Crystal  Space group  Case  Theory  Remark  Result  experiment
InGaSn2  P4/mmm, No. 123  -  r²SCAN+D3(BJ)  doubtful: it relaxed to a cell whose proportions differ from the given one's by over 8%  volume per atom 24.2 Å³/atom  -
Al3GaP2As2  Amm2, No. 38  uniaxially strained by +1.6% along [100], zero transverse strain  PBEsol  -  lowest Γ-point phonon frequency excluding acoustic modes (imaginary reported as negative) 74.23 1/cm  -
MoMnFeAl  P4mm  +1.2% biaxial strain in the (100) plane  HSE06  -  volume per atom 12.5 Å³/atom  -
MgIn4As4Se  R3m, No. 160  -  PBEsol  -  lowest Γ-point phonon frequency excluding acoustic modes (imaginary reported as negative) 27.54 1/cm  -
titanium dioxide  P3_221, No. 154  -  PET-OMat-S+D3(BJ) (machine-learned potential)  -  volume per atom 17.2 Å³/atom  TiO2 (P42/mnm): volume = 10.40 Å³/atom (diffraction)
SnPb3STeSe2  Pmm2, No. 25  -  PET-OMat-S (machine-learned potential)  -  heat of formation -0.48 eV atom⁻¹  -
Pt3Cd  Cmmm, No. 65  same cell size and shape as Pt3In  PBEsol  -  calculated band-gap energy 0.00 eV  -
Fe2Pt  Cmmm, No. 65  -  MACE-MPA-0 (machine-learned potential)  -  volume per atom 13.4 Å³/atom  -
Mg6Te5S  P31m, No. 157  -  r²SCAN  -  conduction-band effective mass 0.22 mₑ  -
Ge3Si3C2  Pmm2, No. 25  -  GFN1-xTB (tight binding)  -  calculated band-gap energy 0.17 eV  -
CsRbS2  Pmc21  -  HSE06  -  calculated band-gap energy 2.87 eV  -
Al3P2As  Imm2, No. 44  biaxially strained by +1.5% in the (100) plane  mBEEF  -  calculated band-gap energy 1.94 eV  -